First-principles data

* Pb3S2Se (Imm2), (100) surface, 6.5 Å film: WC theoretical band gap E_g 0.00 eV
* HfS₃ (P2₁/m): HSE06 theoretical band gap E_g 1.91 eV [measured: optical gap 2.8 eV (ZrSe3 type, optical absorption)]
* 3C-SiC (F-43m), (110) surface, 13.9 Å film, hydrogen-capped: HSE06@PBE theoretical band gap E_g 2.61 eV [measured: bulk SiC (3C, F-43m): band gap 2.4 eV (300 K)]
* WSSe (P3̄m1), sheet, 2 monolayers: HSE06@PBE theoretical band gap E_g 1.57 eV [measured: WSSe (P3m1): optical gap 1.9 eV (film, 1 layer, 0 K, photoluminescence)]
* (112̄0)-oriented Cd₃S₂Se surface (P3m1), 6.4 Å thick film: HSE06 theoretical band gap E_g 2.59 eV
* ordered AlP₀.₇₅As₀.₂₅ (Cm): HSE06 theoretical band gap E_g 2.16 eV
* (0 0 1)-oriented α-NaVO₃ surface, 11.2 Å thick film: LDA theoretical band gap E_g 2.84 eV [measured: bulk NaVO3 (C2/c): band gap 3.1 eV (powder, 295 K, diffuse reflectance)]
* ordered Si₀.₅Ge₀.₅ (Fmmm): PBEsol theoretical band gap E_g 0.00 eV [measured: Si0.5Ge0.5 (alloy, amorphous): optical gap 1.45 eV (film, hydrogenated a-Si,Ge:H, about 50 at.% Ge, glow discharge, Tauc plot)]
* (0 1 0)-oriented AuAlAsBr surface (Cc), 13.7 Å thick film: PBE theoretical band gap E_g 1.79 eV
* (112̄0)-oriented TiSiC₂ surface (P3m1), 6.4 Å thick film: PBE theoretical band gap E_g 0.84 eV
* (1 0 0)-oriented Rb₂S₃ surface (Cmc2₁), 11.3 Å thick film: PBE+D3(BJ) theoretical band gap E_g 1.41 eV
* (1 0 0)-oriented ordered Sn₀.₂₅Si₀.₂₅Ge₀.₅ surface (C2/m), 20.5 Å film with H-terminated surfaces: PBE (remark: doubtful: the gap is so narrow that the bands may be crossed or inverted) theoretical band gap E_g 0.04 eV
* MgInAlO₄ (R3m): PBE theoretical band gap E_g 2.63 eV
* ordered Hf₀.₅Zr₀.₅S₂ (P2/m), sheet, 1L: PBE+D3(BJ) theoretical band gap E_g 1.10 eV
* (1 0 0)-oriented NbP₂ surface (C2/m), 11.6 Å thick film: LDA theoretical band gap E_g 0.00 eV
* (112̄0)-oriented Cd₂HgSeTe₂ surface (P3m1), 4.5 Å thick film: PBEsol theoretical band gap E_g 1.69 eV